Computed values

PBEsol+U gives Cs2NiF5 (space group P4/mmm) (-2.4% uniaxial strain along [001]) a magnetic moment per atom of 0.00 Bohr magnetons per atom.

GGA-PBEsol gives LaZrNi2Ge2 (space group P-3m1, trigonal) a cell volume per atom of 17.9 Å³ per atom.

r²SCAN predicts that CsRbK2Au2Sb2 (space group Pm) (-1.5% biaxial strain in the (001) plane) has a calculated min. direct gap of 1.276 eV.

PET-OMat-S (machine-learned potential) gives La2Sc2InN5 (space group R3m, rhombohedral) a cell volume per atom of 14.5 Å³ per atom.

rVV10 gives ZrPtS4 (space group Cm, monoclinic) a lowest Γ-point phonon frequency excluding acoustic modes (imaginary reported as negative) of 68.28 cm⁻¹.

GGA-PBEsol predicts that Al4BAs3Sb2 (space group R3m, rhombohedral) (remark: without LO-TO splitting) has a highest optical phonon frequency at Γ of 596 cm⁻¹.

r2SCAN+D4 predicts that beta-Ag2CdI4 (space group I-42m, tetragonal) has a cell volume per atom of 37.3 Å³ per atom.

r²SCAN predicts that GaB3As3Bi (space group P3m1) (remark: without LO-TO splitting) has a highest optical phonon frequency at Γ of 656 cm⁻¹.

AM05 predicts that Cu3TaS3Te (space group R3m) has a formation energy from the elements of -0.50 eV/atom.

HSE gives BeCd4STe4 (space group Imm2, orthorhombic) a formation energy from the elements of -0.55 eV/atom.

r²SCAN predicts that ordered MgSi0.75Ge0.25N2 (space group P1, triclinic) has a highest phonon frequency at q = 0 for the cell used in the calculation of 938.1 cm⁻¹ and a ΔH_mix relative to MgSiN2 (Pna21) and MgGeN2 (Pna21) of 3.824 meV atom⁻¹.

Stillinger-Weber (force field) predicts that Cd7S4Te3 (space group Imm2) has a Debye temperature from elastic wave velocities of 249.5 K.

PBEsol+SOC predicts that AgCu (space group Pm-3m, cubic) (remark: without LO-TO splitting) has a highest optical phonon frequency at Γ of 200 cm⁻¹.

WC predicts that LiGaC (space group F-43m) (remark: without LO-TO splitting) has a highest optical phonon frequency at Γ of 534 cm⁻¹.

r2SCAN+rVV10 predicts that SnS (space group Cmc21, orthorhombic) (-4.5% biaxial strain in the (001) plane, other dimensions held) has a ⟨dNN⟩ of 2.587 angstrom, a d_min(S–first shell) of 2.587 angstrom and a d_max from S to its first coordination shell of 2.621 angstrom.

r²SCAN predicts that BaAl (space group Cmcm) has a formation energy from the elements of -0.19 eV/atom.

PET-OMat-S (machine-learned potential) predicts that ordered FeSi0.5Ge0.5 (space group P4/mmm, tetragonal) (remark: without LO-TO splitting) has a highest optical phonon frequency at Γ of 330 cm⁻¹.

r²SCAN gives Ba3CaO4 (space group Cmmm) a lowest Γ-point phonon frequency excluding acoustic modes (imaginary reported as negative) of -92.66 cm⁻¹, an average high-frequency dielectric constant of 3.864 and a mean long-wavelength refractive index of 1.966.

GGA-PBEsol predicts that Ta3Nb3Mo2WMn3 (space group Imm2, orthorhombic) has a near-Fermi-level density of states (DOS, window half-width ≈ 0.4 eV) of 0.643 states/eV per atom, a Voigt–Reuss–Hill shear modulus of 101.4 GPa, a VRH-averaged elastic modulus E of 266.9 GPa, a highest phonon frequency at q = 0 for the cell used in the calculation of 255.5 cm⁻¹, a ΔH_mix relative to TaNbMoMn (F-43m) and TaNbWMn (F-43m) of -0.354 meV atom⁻¹ and an isotropic Poisson ratio (VRH) of 0.316.

AFQMC predicts that ordered KLiS0.5Se0.5 (space group P4mm, tetragonal) has an E_coh per atom of 3.191 eV/atom.

GGA-PBEsol predicts that Tl2Te (space group P-3m1, trigonal) has a cell volume per atom of 33.7 Å³ per atom. In the lab, Tl2Te (C2/c) shows a volume of 32.68 Å³/atom (293 K, diffraction).

HSE gives Nb3Au (space group Pm-3n) (remark: without LO-TO splitting) a highest optical phonon frequency at Γ of 161 cm⁻¹.

revTPSS gives ordered PbS0.25Se0.5Te0.25 (space group P4/mmm, tetragonal) a cell volume per atom of 29.7 Å³ per atom.

rigid-ion Morse (force field) gives SrO (space group P63/mmc) (started as P63/mmc) a relative energy (rocksalt phase = 0) of 152.3 meV atom⁻¹.